Calculated properties

With DFT (PBEsol), we obtain for trigonal Ir2SrO6 (P-31m) (shear strain of +1.8% between the [11-20] and [1-100] directions) (remark: without LO-TO splitting) a highest phonon wavenumber at q = 0 (without LO–TO splitting) of 635 cm-1.
With DFT (PBEsol), we obtain for LaRh2Cu4 (I4/mmm) (remark: without LO-TO splitting) a highest phonon wavenumber at q = 0 (without LO–TO splitting) of 271 cm-1.
With r2SCAN+D3(BJ), we obtain for rhombohedral Sc2SiGeS6 (R3) (remark: without LO-TO splitting) a highest phonon wavenumber at q = 0 (without LO–TO splitting) of 517 cm-1.
With DFT-LDA, we obtain for fct PtFe (remark: without LO-TO splitting) a highest phonon wavenumber at q = 0 (without LO–TO splitting) of 244 cm-1.
Calculations on cubic Ta3As (Pm-3n) with BEEF-vdW (remark: without LO-TO splitting) yield a highest phonon wavenumber at q = 0 (without LO–TO splitting) of 235 cm-1.
Calculations on AsF3 (Cmcm) with rVV10 (remark: doubtful: it relaxed to a cell whose proportions differ from the given one's by over 8%; without LO-TO splitting) yield a highest phonon wavenumber at q = 0 (without LO–TO splitting) of 586 cm-1.
With r2SCAN meta-GGA, we obtain for trigonal GaCdInF6 (P312) (+1.2% biaxial strain parallel to (0001)) (remark: without LO-TO splitting) a highest phonon wavenumber at q = 0 (without LO–TO splitting) of 501 cm-1.
With rVV10, we obtain for triclinic WSeCl4 (P-1) (remark: without LO-TO splitting) a highest phonon wavenumber at q = 0 (without LO–TO splitting) of 367 cm-1.
Calculations on hexagonal CuGdO2 (P63/mmc) (biaxially strained by -3% in the (0001) plane, cell otherwise fixed) with MACE-MPA-0 (machine-learned potential) (remark: without LO-TO splitting) yield a highest phonon wavenumber at q = 0 (without LO–TO splitting) of 738 cm-1.
With MACE-MPA-0 (machine-learned potential), we obtain for orthorhombic W2TiZrN2 (Amm2) (remark: without LO-TO splitting) a highest phonon wavenumber at q = 0 (without LO–TO splitting) of 454 cm-1.
Experiment gives FeSi (cubic, P213) a highest zone-centre phonon of 466 cm⁻¹ (single crystal, 20 K, infrared reflectivity with Kramers-Kronig analysis). With HISS, we obtain for CsCl-type FeSi (remark: without LO-TO splitting) a highest phonon wavenumber at q = 0 (without LO–TO splitting) of 341 cm-1.
With PET-OMat-S (machine-learned potential), we obtain for cubic GaPtW6 (Pm-3) (remark: without LO-TO splitting) a highest phonon wavenumber at q = 0 (without LO–TO splitting) of 241 cm-1.
With DFT (PBEsol), we obtain for rhombohedral AuK4RbP2 (R-3m) (remark: without LO-TO splitting) a highest phonon wavenumber at q = 0 (without LO–TO splitting) of 308 cm-1.
With PET-OMat-S (machine-learned potential), we obtain for monoclinic PbThK2SeS3 (Pm) (remark: without LO-TO splitting) a highest phonon wavenumber at q = 0 (without LO–TO splitting) of 266 cm-1.
Calculations on trigonal CdNaRbF6 (P312) (shear strain of +3% between the [11-20] and [0001] directions) with CHGNet 0.3.0 (machine-learned potential) (remark: without LO-TO splitting) yield a highest phonon wavenumber at q = 0 (without LO–TO splitting) of 323 cm-1.
Calculations on CuCd2GaSe4 (I-4) with PET-MAD-S 1.6 (machine-learned potential) (remark: without LO-TO splitting) yield a highest phonon wavenumber at q = 0 (without LO–TO splitting) of 234 cm-1.
With r2SCAN meta-GGA, we obtain for rhombohedral ZnPb4S3Se2 (R3m) (remark: without LO-TO splitting) a highest phonon wavenumber at q = 0 (without LO–TO splitting) of 242 cm-1.
Calculations on Ti3Ru (Fm-3m) with MACE-MPA-0 (machine-learned potential) (remark: without LO-TO splitting) yield a highest phonon wavenumber at q = 0 (without LO–TO splitting) of 203 cm-1.
With r2SCAN+rVV10, we obtain for orthorhombic SnTe (Pnma) (remark: without LO-TO splitting) a highest phonon wavenumber at q = 0 (without LO–TO splitting) of 149 cm-1.
With PET-OMat-S (machine-learned potential), we obtain for hexagonal Sc4C2SbP (P-6m2) (remark: without LO-TO splitting) a highest phonon wavenumber at q = 0 (without LO–TO splitting) of 528 cm-1.
Calculations on tetragonal AuCs5I4 (I4/mmm) with r2SCAN+D3(BJ) (remark: without LO-TO splitting) yield a highest phonon wavenumber at q = 0 (without LO–TO splitting) of 78 cm-1.
With DFT (PBEsol), we obtain for cubic AlGaZn (F-43m) (remark: without LO-TO splitting) a highest phonon wavenumber at q = 0 (without LO–TO splitting) of 230 cm-1.
Calculations on triclinic CuLu3O6 (P-1) (uniaxial strain ∥ [100]: +3%) with MACE-MPA-0 (machine-learned potential) (remark: without LO-TO splitting) yield a highest phonon wavenumber at q = 0 (without LO–TO splitting) of 608 cm-1.
With SevenNet-l3i5 (machine-learned potential), we obtain for rhombohedral SnGe4SSe4 (R3m) (uniaxial strain ∥ [0001]: -2%) (remark: without LO-TO splitting) a highest phonon wavenumber at q = 0 (without LO–TO splitting) of 252 cm-1.